Simulation summary

α-AlF$_3$ in R-3c, No. 167, F$_{\mathrm{i}}$ diffusion, ion charge: -1, path: the easiest that leads in all three directions by r2SCAN on a learned potential's paths -> migration barrier in all three directions 0.69 eV
ordered GaSb$_{0.75}$As$_{0.25}$(210) in P-43m, No. 215, Ga-terminated, with SbAs beneath, from the bulk band edges by r2SCAN+rVV10 -> electron affinity 4.47 eV
Ba$_2$Cu(BO$_3$)$_2$(31-1) in C2/m, No. 12, O-terminated, with B beneath, from the bulk band edges by DFT (r2SCAN) -> electron affinity 3.37 eV
cubic GaP, Si on the Ga site by r2SCAN with HSE06 band edges -> emission width at 300 K (hole capture at charge 0) 0.24 eV
CaCu$_2$GaF$_8$(110) in C2/m, No. 12, Cu-terminated, with F beneath by DFT (r2SCAN) -> moment within spheres of topmost atoms (Cu) 0.26 μB
cubic In$_2$O$_3$, defect pair of a vacancy on the O sublattice and C on the O site by hybrid DFT (HSE06) (remark: C_O–v_O(+6) may not be converged) -> metastable transition level above valence band (+7/+6) 0.73 eV, metastable transition level below conduction band (+7/+6) 1.87 eV, metastable transition level above valence band (+6/+5) 1.65 eV, metastable transition level below conduction band (+6/+5) 0.96 eV
Gd$_{0.625}$Y$_{0.375}$NbO$_4$ in C2/c, No. 15, configurationally random alloy by DFT (r2SCAN) -> mean sizes of spin moments in atomic spheres (Gd) 6.88 μB
alpha-Mg$_3$Bi$_2$, vacancy on the Mg sublattice, Wyckoff site 1a, (x, y, z) = (0, 0, 0), atomic chemical potentials minimizing the defect formation energy by r2SCAN+rVV10 with HSE06 band edges -> formation energy with Fermi level at valence band top (charge 0) 0.67 eV, formation energy with Fermi level at valence band top (charge -1) 0.67 eV, formation energy with Fermi level at valence band top (charge -2) 0.68 eV
tetragonal YNbO$_4$, Nb on the Y site by r2SCAN with HSE06 band edges (remark: further charges may be stable) -> unpaired electrons (charge +2) 0.00, unpaired electrons (charge +1) 1, unpaired electrons (charge 0) 2, unpaired electrons (charge -1) 3
In7AlP8 in F-43m, Fe on In's site, site 4a at 0 0 0 by r2SCAN+rVV10 with HSE06 band edges -> transition level above valence band (0/-1) 1.07 eV, transition level below conduction band (0/-1) 0.63 eV
Ba$_6$NiPd(10-10) in P-31c, No. 163, Ba$_4$Pd-terminated, with Ba$_4$Ni$_2$ beneath by DFT (r2SCAN) -> work function 2.34 eV
R-Nb2O5 in C2/m, Hf on Nb's site by hybrid DFT (HSE06) -> transition level above valence band (+2/-1) 1.60 eV, transition level below conduction band (+2/-1) 2.21 eV
CuAs$_2$(10-1) in P2$_1$/c, No. 14, Cu-terminated, with As beneath, from the bulk band edges by hybrid DFT (HSE06) -> electron affinity 3.98 eV
SnPO3F in P21/c, Pr on Sn's site by r2SCAN+rVV10 with HSE06 band edges -> unpaired electrons outside 4f shells (charge +1) 0.00, unpaired electrons outside 4f shells (charge 0) 1, unpaired electrons outside 4f shells (charge -1) 0.00
Heusler Co2TiAl in Fm-3m, neutral Ti vacancy, Ti-rich by DFT (r2SCAN) (remark: ends as Co on Ti's site beside a vacancy of Co) -> formation energy 3.81 eV
AlPO$_4$·2H$_2$O(001) in P2$_1$/c, No. 14, terminated by half a layer of H, with O, H, O, O, PH, AlO, O, H, O and OH beneath, from the bulk band edges by hybrid DFT (HSE06) -> ionization potential 9.05 eV
C$_9$H$_9$ClCuN$_5$(100) in P-1, No. 2, terminated by H (out of CNH), with C (out of CH), 2 H (out of C$_2$H$_3$), C$_2$H (out of C$_2$H$_3$), H (out of CH), C, CN (out of CNH) and N beneath by r2SCAN+rVV10 -> surface energy 0.16 J/m2
Ba(PF6)F in P-1, (001) surface, ending in half a plane of F over F and F, from the bulk band edges by hybrid DFT (HSE06) -> ionization potential 9.50 eV
Ca$_9$CdO$_{10}$ in C2/m, No. 12, Cl on the O site, 8j, frac. coords. 0.25 0.1 0.25 by r2SCAN with HSE06 band edges (remark: further charges may be stable) -> unpaired electrons (charge +1) 0.00, unpaired electrons (charge 0) 1
Rb$_3$Mn$_2$Cl$_7$(101) in I4/mmm, No. 139, terminated by half a layer of Rb, with Cl, Rb and Cl beneath by r2SCAN+U+rVV10 -> empty surface states below conduction bottom 0.16 eV, tensile surface stress averaged over directions 0.2 N/m
YSc$_4$O(021) in Cmcm, No. 63, Sc-terminated, with Sc and ScO beneath by DFT (r2SCAN) -> surface energy 1.22 J/m2
ordered ZrTe$_{0.5}$Se$_{1.5}$ in Cc, No. 9 by r2SCAN+rVV10 -> formation energy -1.43 eV/atom
Sr$_2$MoO$_4$(100) in Pbca, No. 61, terminated by half a layer of O, with Sr$_2$MoO$_2$ beneath, from the bulk band edges by r2SCAN+U -> electron affinity 2.60 eV
SrTiO$_3$(011) in Imma, No. 74, terminated by O (out of SrO$_2$), with Ti beneath, from the bulk band edges by hybrid DFT (HSE06) -> ionization potential 8.14 eV [measured: SrTiO3 (cubic perovskite, Pm-3m): ionisation energy = 7.5 eV ((001) face, photoelectron spectroscopy)]
h-BN, defect pair of Mg on the B site and Be on the B site by hybrid DFT (HSE06) (remark: Be_B–Mg_B(+2) can rearrange into a lower defect) -> net spin moment (charge +2) 2 μB
AgCu$_2$SbSe$_4$(001) in I-42m, No. 121, terminated by half a layer of Cu, with 2 Se beneath by DFT (r2SCAN) -> surface energy 0.29 J/m2
kyanite (Al$_2$SiO$_5$), P on the Si site, lattice site 2i, frac. coords [0.21, 0.7, 0.07] by hybrid DFT (HSE06) -> transition level above valence band (+1/-1) 6.17 eV, transition level below conduction band (+1/-1) 1.54 eV, transition level above valence band (-1/-3) 7.18 eV, transition level below conduction band (-1/-3) 0.54 eV
A-type La$_2$O$_3$, defect pair of Y on the La site and Ge on the La site by hybrid DFT (HSE06) -> binding energy (positive if they attract) (Ge_La(+1) + Y_La(0) → Ge_La–Y_La(+1)) 0.18 eV
Ca3Al2N4 in C2/c, C on N's site, site 8f at 0.12 0.32 0.02 by r2SCAN with HSE06 band edges -> transition level above valence band (0/-1) 1.49 eV, transition level below conduction band (0/-1) 2.26 eV
ScIn(BO$_3$)$_2$(10-14) in R-3, No. 148, terminated by 2 O, with ScInB$_2$O$_2$ beneath by DFT (r2SCAN) -> surface energy 0.95 J/m2
Ba$_2$CaTe$_3$ in P-3m1, No. 164, vacancy on the Te sublattice, 2d site at (1/3, 2/3, 0.86) by r2SCAN+rVV10 with HSE06 band edges (remark: further charges may be stable) -> unpaired electrons (charge +2) 0.00, unpaired electrons (charge +1) 1, unpaired electrons (charge 0) 0.00
AgC$_3$N$_2$H$_6$S in P-1, No. 2, O on the N site, lattice site 2i, frac. coords [0.4, 0.26, 0.93] by hybrid DFT (HSE06) -> transition level above valence band (+1/0) 2.31 eV, transition level below conduction band (+1/0) 2.10 eV, transition level above valence band (0/-1) 2.44 eV, transition level below conduction band (0/-1) 1.97 eV